Simulation summary

formula	space group	case	theory	remark	result	measured
SrPb2Bi	P4/mmm	-	WC	-	DOS within ~0.2 eV of EF 0.572 states/eV per atom	-
GeO2	I-42d	-	PBEsol	-	highest Gamma-point phonon wavenumber of the calculated cell 901.8 cm⁻¹	-
Li2AcBSeS3	Cm	-	r2SCAN	-	CBM effective mass 0.44 m_0	-
Ir2PtCuAl4	C222	-	rVV10	-	heat of formation -0.8 eV/atom	-
InYSn2	P4/mmm	-	r2SCAN-L	-	DOS within ~0.2 eV of EF 0.429 states/eV per atom	-
CdHgZnSe3	Cm	-	r2SCAN	-	lowest q = 0 optical phonon frequency ν_opt (minus sign if imaginary) 27.88 cm⁻¹; isotropic average of the lattice thermal conductivity tensor at 300 K 1.635 W m⁻¹ K⁻¹; mean κ_lat of the monoisotopic crystal at T = 300 K 1.644 W m⁻¹ K⁻¹	-
Zr4AuGe	I422	-	PET-OMAD-S (machine-learned potential)	-	bulk elastic modulus 111 GPa	-
Fe2Mn3Ni	C2/m	-	PBEsol+DMFT	not the ground state	calculated electronic band gap 0.0 eV	-
Ga4N2PAs	Pm	-	PBEsol	-	lowest q = 0 optical phonon frequency ν_opt (minus sign if imaginary) 58.44 cm⁻¹	-
NaSrSeCl	R3m	-	LDA	-	heat of formation -1.9 eV/atom	-
Rb3LaCl6	C2/m	-	SevenNet-0 (machine-learned potential)	-	shear modulus (VRH average) 4.77 GPa; Hill Young's modulus EH 12.98 GPa; Voigt-Reuss-Hill Poisson ratio ν_VRH 0.359; longitudinal sound speed in the polycrystalline material 2.870 km s⁻¹; polycrystalline transverse sound velocity 1.346 km s⁻¹; θD from elastic constants 133.8 K	-
CuAu-ordered InCuS2	P-4m2	on the lattice of YCuS2	r2SCAN	-	DOS within ~0.4 eV of EF 0.478 states/eV per atom	-
SrCaO2	R-3m	-	PBEsol	-	θD from elastic constants 520.8 K	-
Ce2Ru2Zn	Immm	on the lattice of La2Ru2Zn	PBEsol	-	DOS within ~0.2 eV of EF 1.801 states/eV per atom	-
KRbTl2O2	Cm	-	r2SCAN	-	lowest q = 0 optical phonon frequency ν_opt (minus sign if imaginary) 51.16 cm⁻¹; average high-frequency dielectric constant 4.540; orientationally averaged refractive index in the long-wavelength limit 2.131	-
ZrAlC2	P4/mmm	-	HSE06	-	heat of formation 0.0 eV/atom	-
Cd7STe6	R-3m	-	MGGAC	doubtful	DOS within ~0.4 eV of EF 0.251 states/eV per atom	-
Sc6As2PSb3	C2/m	-	PBEsol	-	avg. NN distance at the Sc site (6 neighbors) 2.792 Å	-
Ti6O	P-31m	(11-20) in-plane biaxial strain of +2%	PBEsol	-	DOS within ~0.2 eV of EF 0.833 states/eV per atom; E_strain 8.749 meV atom⁻¹; average of the two in-plane principal stresses (tension taken as positive) 4.433 GPa	-
Pt2Mo-type MoNi2	-	-	HSE06	doubtful: it includes the strain energy of another functional's geometry	heat of formation 0.1 eV/atom	-
TaNb2Pt3Al6	Cmmm	-	HISS	-	DOS within ~0.4 eV of EF 0.338 states/eV per atom	-
Rb2PdC2	P-3m1	-	HSE06	-	calculated direct gap Eg,dir 2.447 eV	smallest direct gap = 2.77 eV (powder, diffuse reflectance)
Li3LaAs2	P-3m1	-	HSE06	-	lowest q = 0 optical phonon frequency ν_opt (minus sign if imaginary) 107.1 cm⁻¹	-
low quartz (SiO2)	-	uniaxially strained by +0.5% along [0001]	HSE06	-	calculated electronic band gap 7.8 eV	unstrained SiO2 (quartz, P3121): band gap = 9.0 eV (approximate)